rhombohedral Fe$_{5}$Ni intermetallic (R$\bar{3}$m) was studied in MACE-MPA-0 (machine-learned potential), where its volume equals 13.7 Å³/atom.
Within rigid-ion Morse (force field), orthorhombic Li$_{4}$SiO$_{4}$ (Cmcm) is found to have a volume of 9.2 Å³/atom.
Within rev-vdW-DF2, rhombohedral GeBi$_{2}$Se$_{2}$Te$_{2}$ (R3m) is found to have a volume of 29.7 Å³/atom.
Within PBE, orthorhombic CaC$_{2}$ (calcium carbide) (Cmcm) is found to have a volume of 13.1 Å³/atom. In the lab, CaC2 (P-1) shows a volume of 16.32 Å³/atom (diffraction).